DFT results

We ran HSE on LaIrZn in P-6m2 and found that its density of states within about 0.2 eV of the Fermi level is 0.398 states/eV per atom and its mean Fermi velocity is 5.011 10⁵ m/s.

When C5N4 in R3c (P = 1 GPa) is calculated with LC-ωPBE, the theoretical smallest direct gap is 13.40 eV.

We ran DD-r2SCANH on VTaCu6Se8 in P-4m2 and found that its theoretical smallest direct gap is 2.178 eV.

We ran HSE on Zn2Au2La in I4/mmm (+1% uniaxial deformation along [001]) (remark: without LO-TO splitting) and found that its top optical phonon is 157 cm-1.

When silica (SiO2) in P1 is calculated with r²SCAN, the energy of formation is -2.97 eV/atom. In the lab, SiO2 (α) shows a formation enthalpy of -910.7 kJ/mol (single crystal, 298.15 K, calorimetry).

We ran rVV10 on In4TeSe2S in Cm and found that its volume is 31.5 Å³/atom.

When TiHfN2S in I4mm (under biaxial strain of -0.5% in the (001) plane) is calculated with GGA-PBEsol, the volume is 17.9 Å³/atom.

When ZnCdSn2P2As2 in C2 (+1% uniaxial strain along [001]) is calculated with r²SCAN, the energy relative to the unstrained cell is 0.449 meV/atom and the uniaxial stress, positive in tension is 0.579 GPa.

When SnAu2Ba2As in P-6m2 is calculated with GGA-PBEsol, the energy of formation is -0.81 eV/atom.

When Be2PN3 in Cmc2_1 is calculated with HSE, the theoretical smallest direct gap is 6.483 eV.

When Mo3WN4 in P3m1 is calculated with HISS+SOC (remark: doubtful: the cell isn't fully relaxed), the density of states within about 0.2 eV of the Fermi level is 0.438 states/eV per atom.

We ran PBE0 on zinc-blende cadmium oxide and found that its theoretical smallest direct gap is 1.647 eV. As measured, CdO (Fm-3m) has a smallest direct gap of 2.2 eV.

When Sn3TeSe5 in P3m1 is calculated with rVV10, the density of states within about 0.2 eV of the Fermi level is 0.235 states/eV per atom, the shear modulus (Hill average) is 13.42 GPa, the Young's modulus (Hill average) is 35.55 GPa, the elastic constant C11 is 77.13 GPa, the elastic constant C12 is 29.66 GPa and the elastic constant C13 is 22.69 GPa.

When Al3InP4 in P-4m2 (P = 0.5 GPa) is calculated with GGA-PBEsol, the lowest optical phonon at the zone centre (negative if imaginary) is 73.13 cm⁻¹, the mean lattice thermal conductivity at 300 K is 28.34 W/(m K), the lattice thermal conductivity across the c axis at 300 K is 33.87 W/(m K), the lattice thermal conductivity along the c axis at 300 K is 17.27 W/(m K) and the mean lattice thermal conductivity at 300 K with a single isotope of each element is 28.38 W/(m K).

When Sn2Ga2Zn2Sb5P in C2 is calculated with LDA, the density of states within about 0.4 eV of the Fermi level is 0.141 states/eV per atom.

We ran HSE on In2AsSb in R3m and found that its energy of formation is -0.27 eV/atom.

We ran rVV10 on MoW3O8 in Pmm2 and found that its energy of formation is -2.02 eV/atom.

When Zn3LaCd2 in P6/mmm is calculated with GGA-PBEsol, the energy of formation is -0.21 eV/atom.

We ran r2SCAN+D3(BJ) on AlLuBr2Cl4 in P1 and found that its volume is 27.0 Å³/atom.

We ran r²SCAN on B3AlN3As in Pm and found that its density of states within about 0.4 eV of the Fermi level is 0.135 states/eV per atom and its highest zone-centre vibration of the computed cell is 1123 cm⁻¹.

We ran HSE on AlGeO3 in P-31m (remark: doubtful: it includes the strain energy of another functional's geometry) and found that its energy of formation is -2.40 eV/atom.

We ran r²SCAN on K2Sb2STe2Se in P1 and found that its volume is 36.8 Å³/atom.

When Mo3As in Pm-3n is calculated with PBEsol+DMFT, the largest lasting moment of a d shell in the paramagnet is 0.084 μB, the largest instantaneous moment of a d shell is 1.754 μB and the mass enhancement of the quasiparticles is 1.105.

We ran rigid-ion Morse (force field) on monoclinic CaGe2O5 (-1% uniaxial deformation along [010]) and found that its volume is 11.8 Å³/atom. Measurements on unstrained CaGe2O5 (P1) find a volume of 11.28 Å³/atom (diffraction).

We ran PET-MAD-S 1.6 (machine-learned potential) on Al2Cu2PtIrTa2 in P-4m2 and found that its lowest optical phonon at the zone centre (negative if imaginary) is -33.89 cm⁻¹.

When SnTi2 in P6_3/mmc (under biaxial strain of -3% in the (0001) plane) is calculated with HSE12, the energy relative to the unstrained cell is 37.47 meV/atom and the mean in-plane stress, positive in tension is -11.92 GPa.

We ran MACE-MPA-0 (machine-learned potential) on gold(III) fluoride (AuF3) in P6_322 (remark: without LO-TO splitting) and found that its top optical phonon is 427 cm-1.

We ran LDA on Ga2Sc6N in Fm-3m and found that its density of states within about 0.2 eV of the Fermi level is 0.718 states/eV per atom.

When V3Zr in Fm-3m (lattice parameters set to TiV3 values) is calculated with HSE, the lowest optical phonon at the zone centre (negative if imaginary) is 151.3 cm⁻¹.

When Rb2La2SSe3 in P3m1 is calculated with GGA-PBEsol (remark: without LO-TO splitting), the top optical phonon is 229 cm-1.

We ran HSE on hexagonal gallium nitride ([1-100], [11-20] shear strain component = +2.25%) and found that its mean distance to the nearest neighbour is 1.941 Å, its shortest distance from N to its first shell of neighbours is 1.941 Å and its longest distance from N to its first shell of neighbours is 1.953 Å.

When La2MgNa in Pmm2 is calculated with r2SCAN+SOC, the volume is 32.8 Å³/atom.